According to r²SCAN + spin-orbit coupling, Br6 Cr1 Rh1 (C2) has a MCA constant of 0.041 MJ/m³, a MAE of 0.054 meV per magnetic atom and a magnetic polarization J (spin only) of 0.17 T.

At the r²SCAN+rVV10 level, FrAgThTe3 (Cmcm) shows a ⟨q_Bader⟩(Fr) of 0.79 e, a ⟨q_Bader⟩(Ag) of 0.02 e, a ⟨q_Bader⟩(Th) of 2.05 e and a ⟨q_Bader⟩(Te) of -0.95 e.

At the r²SCAN level, Ra2NiN2 (I4/mmm) shows a maximum spin moment within an atomic sphere of 1.03 Bohr magnetons.

According to r²SCAN, Pd1 Rh1 Zr6 (R-3) has a real part of the dielectric constant at a wavelength of 633 nm of -8.6 and a dielectric loss factor ε″ at 633 nm wavelength of 28.

According to r²SCAN, Fe2 Hf1 Sb1 (Fm-3m) has a N(E_F) of 0.29 per eV per atom.

According to r²SCAN+rVV10, Al2 Br1 Cl1 Te2 (Cm) has a first-order pressure coefficient of the electronic gap of -72.1 meV/GPa, a calculated band gap volume deformation potential of 0.90 eV, a calculated a_V (lowest direct gap) of -0.24 eV and a bulk modulus of 12.5 GPa.

According to r²SCAN, NaGeTaO5 (C2/c) has an absolute value of the nuclear quadrupole coupling constant of germanium of 9.07 MHz, a highest pure quadrupole resonance frequency of germanium of 1.44 MHz, a principal component of the electric field gradient at the tantalum site of -19.3 ×10²¹ V/m², an EFG asymmetry (Ta) of 0.60, an absolute value of the nuclear quadrupole coupling constant of tantalum of 1480 MHz and a highest pure quadrupole resonance frequency of tantalum of 305 MHz.

According to r²SCAN, Zr2Ti4Zn3N3 (C2/c) has a total magnetic moment per atom of 0.1 μB/atom.

According to r²SCAN+rVV10, Ba4GeAs4 (P42/nmc) has a K_0 of 40 GPa.

According to r²SCAN, Nb1 Ni2 Ru1 (P4/mmm) has a hyperbolic bandwidth of 0.00 eV and a ⟨ε_2^inter⟩ (800–2500 nm) of 47.

At the r²SCAN level, Bi1 Mg4 Rh1 (C2/c) shows a ⟨ε_2^inter⟩ (800–2500 nm) of 22.

According to r²SCAN, Ca1 F1 Mg1 O4 P1 (C2/c) has an absolute value of the nuclear quadrupole coupling constant of magnesium of 9.59 MHz, a highest pure quadrupole resonance frequency of magnesium of 2.82 MHz, a principal component of the electric field gradient at the phosphorus site of -0.50 ×10²¹ V/m², an EFG asymmetry (P) of 0.46, a principal component of the electric field gradient at the fluorine site of -3.54 ×10²¹ V/m² and an EFG asymmetry (F) of 0.59.

At the r²SCAN level, Au2 In4 La1 (Pnma) shows a volume of 23 Å³ per atom. When it is measured, the volume is 22.74 Å³/atom (293 K, diffraction).

According to r²SCAN, F10 Rb1 Y3 (Fm-3m) has an elastic shear modulus of 46.6 GPa, a Young's modulus E of 120 GPa, a Poisson's ratio (μ) of 0.29, a theoretical density of 4.63 g cm⁻³, a bulk modulus of 95.7 GPa and a universal anisotropy factor A_U of 0.02.

According to r²SCAN+rVV10, C10H10AuCl5N2 (Ibam) has a VB1–VB2 splitting of 0.03 eV.

According to r²SCAN, Fe1 Ga2 S4 (I-42m) has an average QTAIM atomic volume of Fe of 13.2 Å3, an average QTAIM atomic volume of Ga of 12.5 Å3 and an average QTAIM atomic volume of S of 27.2 Å3.

According to HSE06, Cs3 O9 Th1 U2 (P3m1) has a calculated electronic band gap of 3.0 eV.

According to r²SCAN, C1 Mn3 P1 (Cmcm) has a CIELAB lightness L* of 77, an a* (CIELAB colour) of -1, a CIELAB yellow-blue coordinate b* of 4 and a C*_ab of 4.

At the r²SCAN level, O1 Y3 (P6_322) shows a NN Y–O separation of 2.46 Å.

According to r²SCAN+rVV10, CuSO3 (C2/m) has a CB effective mass m_n* within the layers of 5.8 m₀, an electron DOS effective mass of 9.5 m₀, a N_c at 300 K of 7.3e+20 cm^-3, an energy separation to the next conduction band of the same spin of 0.01 eV, an effective mass of holes of 2.8 m₀ and an in-plane hole mass of 2.0 m₀.

According to r²SCAN, Ca3 Ga1 Na3 P4 (P6_3mc) has a Ga 4s electron count per atom (filled states) of 1.0, a centroid of the occupied Ga 4s PDOS (E_VBM = 0) of -7.59 eV, a Ga 4p electron count per atom (filled states) of 2.2, a P 3p electron count per atom (filled states) of 4.6 and a centroid of the occupied P 3p PDOS (E_VBM = 0) of -1.63 eV.

At the r²SCAN level, Ba2PtGa5 (Cmcm) shows a reflectance (λ = 450 nm) of 53 %, a reflectance (λ = 550 nm) of 51 %, a reflectance (λ = 633 nm) of 54 % and a reflectance (λ = 650 nm) of 55 %.

At the r²SCAN level, Bi1 Se2 V1 (C2) shows a principal component of the electric field gradient at the vanadium site of 3.18 ×10²¹ V/m², an EFG asymmetry (V) of 0.69, an absolute value of the nuclear quadrupole coupling constant of vanadium of 4.00 MHz and a highest pure quadrupole resonance frequency of vanadium of 0.814 MHz.

At the r²SCAN+rVV10 level, Cu2 Fe1 Ge1 Te4 (I-42m) shows a ⟨q_Bader⟩(Cu) of 0.20 e, a ⟨q_Bader⟩(Fe) of 0.69 e, a ⟨q_Bader⟩(Ge) of 0.40 e and a ⟨q_Bader⟩(Te) of -0.37 e.